{"formula": "orthorhombic YIn₂N₃(010)", "sg": "Immm", "case": "4.8 Å thick", "xc": "GGA-PBEsol", "ionisation energy [eV]": 4.11}
{"formula": "1H-CaAlSi(112̄0)", "case": "4.2 Å thick", "xc": "PBE+D3", "work function φ [eV]": 3.89}
{"formula": "NbW3S7Se", "sg": "P3m1", "case": "As substituting for S (site 1 of 7), 1 in 21", "xc": "GFN1-xTB (tight binding)", "remark": "doubtful: the average over energy may be far from the value at the Fermi level itself, and can even change the other way", "electronic density of states near the Fermi level (within about 0.4 eV) [states/eV per atom]": 0.379}
{"formula": "tetragonal In₅As₄Sb", "sg": "I4̄m2", "xc": "GGA-PBEsol", "compression modulus [GPa]": 52}
{"formula": "cubic Au₂Na", "sg": "Fd3̄m", "case": "Pb incorporated on the Na sublattice (Pb_Na), 1 out of 8", "xc": "PBE+D3(BJ)", "electronic density of states near the Fermi level (within about 0.4 eV) [states/eV per atom]": 0.298}
{"formula": "Cs3RbH4", "sg": "Pm-3m", "xc": "GGA-PBEsol", "effective mass of electrons [m_e]": 0.47}
{"formula": "InGa2Al3N6", "sg": "P3m1", "case": "neutral Al vacancy (site 3 of 3), 36-atom cell", "xc": "GGA-PBE", "remark": "doubtful", "calculated maximum bandgap in the neighbourhood of the Fermi energy [eV]": 0.554}
{"formula": "monoclinic VNbO₅", "sg": "P2/m", "xc": "GGA-PBEsol", "remark": "doubtful", "lattice parameter along the a axis [Å]": 5.381, "cell length c [Å]": 11.90}
{"formula": "Pd", "case": "(10-10) film, about 9 Å thick, with Pt for the outermost Pd", "xc": "LDA", "work function φ [eV]": 6.01}
{"formula": "orthorhombic PtNiSi₂", "sg": "Pmn2₁", "case": "neutral vacant Pt site (Va_Pt), relative to the pure elements, supercell of 32 atoms", "xc": "r²SCAN", "remark": "doubtful: it includes the strain energy of another functional's geometry", "energy of formation [eV]": 2.44}
{"formula": "Ni2Si", "sg": "Pnma", "case": "Al substituting for Si, 12.5% Al", "xc": "GGA-PBE", "lattice parameter along the a axis [Å]": 4.988, "cell length b [Å]": 3.747, "cell length c [Å]": 7.121, "mean dopant-site bond length (CN = 10) [Å]": 2.477, "relative change in mean atomic volume [%]": 0.474}
{"formula": "V₂CO₂", "case": "Sc incorporated on the vanadium sublattice (Sc_V) in a sheet, 1 out of 8", "xc": "LDA", "electronic density of states near the Fermi level (within about 0.4 eV) [states/eV per atom]": 0.566, "spin polarization ratio near the Fermi energy [%]": 23.38, "total spin magnetic moment of the cell [Bohr magnetons]": 2.429, "max. atomic spin moment ms [Bohr magnetons]": 0.539}
{"formula": "marcasite-type iron diselenide", "sg": "Pnnm", "xc": "GGA-PBEsol", "lattice parameter along the a axis [Å]": 4.728, "cell length b [Å]": 5.695, "cell length c [Å]": 3.548, "observed": "a = 4.783, b = 5.777, c = 3.579 Å (50 K, diffraction, on the paper's own axes)"}
{"formula": "tetragonal SnGeO₄(110)", "sg": "I4₁md", "case": "7.0 Å thick", "xc": "PBE+D3", "electron affinity [eV]": 6.29}
{"formula": "CdZnSe2", "sg": "R3m", "case": "In substituting for Zn, 1 in 7", "xc": "PBE+D3", "remark": "doubtful: it includes the strain energy of another functional's geometry", "ΔE_sub [eV]": 0.78}
{"formula": "cubic MoAl₁₂", "sg": "Im3̄", "case": "neutral vacant Al site (Va_Al), calculated in a cell of 26 atoms", "xc": "GGA-PBEsol", "average displacement of first-nearest-neighbor atoms away from the defect site [Å]": -0.029, "largest atomic shift in the host crystal [Å]": 0.269}
{"formula": "akimotoite (magnesium metasilicate)", "sg": "R3̄", "case": "(112̄0) facet, 9.4 Å thick", "xc": "r²SCAN", "calculated E_gap [eV]": 4.38, "observed": "bulk MgSiO3 (enstatite, Pbca): band gap = 8.8 eV (300 K, normal-incidence specular reflectance)"}
{"formula": "rhombohedral RbLaCl₄(112̄0)", "sg": "R3̄m", "case": "10.2 Å thick", "xc": "PBE+D3(BJ)", "electron affinity [eV]": 2.74}
{"formula": "cubic iridium monosilicide (IrSi)", "sg": "P2₁3", "case": "(001) facet, 4.7 Å thick", "xc": "PET-MAD-S 1.6 (machine-learned potential)", "surface energy per unit area [J m-2]": 1.46}
{"formula": "B2 caesium chloride", "xc": "revTPSS", "calculated minimum vertical band gap [eV]": 5.496, "observed": "band gap = 8.3 eV"}
{"formula": "TiSiC2", "sg": "P63mc", "case": "neutral C vacancy (next to 1 Si and 3 Ti), 32-atom cell", "xc": "HSE06", "remark": "doubtful", "total spin magnetic moment of the cell [Bohr magnetons]": 2}
{"formula": "alpha-quartz silicon(IV) oxide(0001)", "sg": "P3₁21", "case": "10.9 Å thick", "xc": "AM05", "surface energy per unit area [J m-2]": 2.43, "observed": "SiO2 (quartz, P3121): mean surface energy = 0.78 J/m² (powder)"}
{"formula": "orthorhombic CoCrS₂Br₂", "sg": "Pmm2", "xc": "HSE03", "total magnetic moment per atom [μ_B/atom]": 0.50}
{"formula": "β-gallium monoselenide", "sg": "P6₃/mmc", "case": "ultrathin sheet, 2 monolayers", "xc": "HSE06@PBE", "electron affinity [eV]": 3.64, "observed": "GaSe (phase not stated): electron affinity = 3.35 eV"}